Calculated properties

Within DFT (LDA), GeSiN2 [No. 160] ((0001)-plane biaxial strain: +2%, cell clamped out of plane) is found to have a theoretical band gap E_g of 1.7 eV.
Within HSE06@PBE, Ba2ZrPbO6 [No. 225] (biaxially strained by +1% in the (111) plane) is found to have a theoretical band gap E_g of 3.9 eV.
Sc2CoNiO6 [No. 99] was studied in DFT-PBE, where its theoretical band gap E_g equals 0.0 eV.
Within HSE06@PBE, Si3N4 [No. 227] (lattice parameters set to Ge3N4 values) is found to have a theoretical band gap E_g of 3.9 eV. In the lab, unstrained Si3N4 (amorphous) shows a band gap of 5.0 eV (298 K).
Within HSE06@PBE, GaAl2N3 [No. 119] is found to have a theoretical band gap E_g of 4.6 eV. When GaAl2N3 (alloy, P63mc) is measured, the band gap is 4.87 eV (film, optical transmittance and reflectance).
Within DFT-PBE, CdZnSn2O6 [No. 146] (shear strain of +4.5% between the [11-20] and [0001] directions) is found to have a theoretical band gap E_g of 1.1 eV.
Within DFT-PBE, IrCo2 [No. 15] (biaxially strained by -1.5% in the (001) plane) is found to have a theoretical band gap E_g of 0.0 eV.
WZ GaAs was studied in GW (G0W0@PBE), where its theoretical band gap E_g equals 0.9 eV. Experimentally, GaAs (phase not stated) has a band gap of 1.43 eV (near room temperature).
Within DFT-PBEsol, HfZrSn2Se8 [C2] (-2% biaxial strain in the (010) plane) is found to have a theoretical band gap E_g of 0.8 eV.
SiO2 [No. 33] (under uniaxial strain of +3.6% in the [001] direction) was studied in DFT-HSE06, where its theoretical band gap E_g equals 7.3 eV. In experiments on unstrained SiO2 (amorphous, fused silica), the band gap is 9.0 eV (298 K).
Within HSE06@PBE, a sheet of Pb3ICl5 is found to have a theoretical band gap E_g of 3.8 eV.
cubic perovskite PbSnO3 was studied in HSEsol, where its theoretical band gap E_g equals 2.5 eV. When PbSnO3 (Fd-3m) is measured, the band gap is 2.8 eV (powder, UV-vis diffuse reflectance).
Within DFT-PBEsol, Fe3Co3PtNi5 [No. 6] is found to have a theoretical band gap E_g of 0.0 eV.
Zn8S2Se3Te3 [No. 6] was studied in DFT-PBE, where its theoretical band gap E_g equals 0.5 eV.
Within DFT (LDA), CoCu3 [No. 187] is found to have a theoretical band gap E_g of 0.0 eV.
Within DFT-r2SCAN, ZrSnS2Se2 [No. 5] (under uniaxial strain of -1.5% in the [010] direction) is found to have a theoretical band gap E_g of 1.4 eV.
WTaGe2Si2 [No. 99] was studied in DFT-r2SCAN, where its theoretical band gap E_g equals 0.0 eV.
Within HSEsol, InAg7O4 [No. 10] is found to have a theoretical band gap E_g of 1.1 eV.
In5AlP5As [P3m1] (+0.8% uniaxial strain along [1-100]) was studied in RPBE, where its theoretical band gap E_g equals 0.7 eV.
NaCrSe2 [C2/m] (at 1 GPa) was studied in DFT-PBEsol (remark: not the ground state), where its theoretical band gap E_g equals 0.6 eV.
Be2C [No. 225] (under uniaxial strain of -1.5% in the [110] direction) was studied in GW (G0W0@PBE), where its theoretical band gap E_g equals 1.9 eV.
Within HSEsol, AgBi2 [No. 14] (lattice parameters set to AgSb2 values) is found to have a theoretical band gap E_g of 0.0 eV. In experiments on unstrained AgBi2 (phase not stated), the band gap is 0 eV (a metal, no gap).
Within GW (G0W0@LDA), α-GeTe [No. 160] (biaxially strained by +1.5% in the (0001) plane) is found to have a theoretical band gap E_g of 0.6 eV. When unstrained GeTe (R3m) is measured, the optical gap is 0.5 eV.
hexagonal VB2 (under uniaxial strain of -1.6% in the [1-100] direction) was studied in DFT-PBE, where its theoretical band gap E_g equals 0.0 eV. As measured, unstrained VB2 (P6/mmm) has a band gap of 0 eV (a metal, no gap).
Within B3LYP, beta-Mn2V2O7 (biaxially strained by +2% in the (100) plane) is found to have a theoretical band gap E_g of 1.7 eV. In the lab, unstrained Mn2V2O7 (beta, monoclinic thortveitite-like, C2/m) shows a band gap of 1.75 eV (powder, UV-vis diffuse reflectance).
Within DFT (LDA), NiAg9Al2 [No. 164] (at a pressure of 2.5 GPa) is found to have a theoretical band gap E_g of 0.0 eV.
2H-ZnS (biaxially strained by -2.4% in the (0001) plane) was studied in HSE06@PBE, where its theoretical band gap E_g equals 3.5 eV. Measurements on unstrained ZnS (2H, P63mc) find a band gap of 3.91 eV (2 K, gap at Gamma).
hexagonal ZnTiO3 was studied in HSEsol, where its theoretical band gap E_g equals 4.7 eV. In the lab, it shows a band gap of 3.06 eV.
Within GW (G0W0@PBE), Al3PAs2 [No. 119] (under uniaxial strain of +2.4% in the [001] direction) is found to have a theoretical band gap E_g of 2.1 eV.
YLuSi2O7 [No. 5] (lattice parameters set to LuScSi2O7 values) was studied in rSCAN, where its theoretical band gap E_g equals 5.6 eV.
Within HSE06+D3(BJ), Sn3S4Se2 [No. 8] is found to have a theoretical band gap E_g of 1.6 eV.
WMoN2 [No. 156] ((11-20)-plane biaxial strain: +1.5%, cell clamped out of plane) was studied in DFT-PBE, where its theoretical band gap E_g equals 0.0 eV.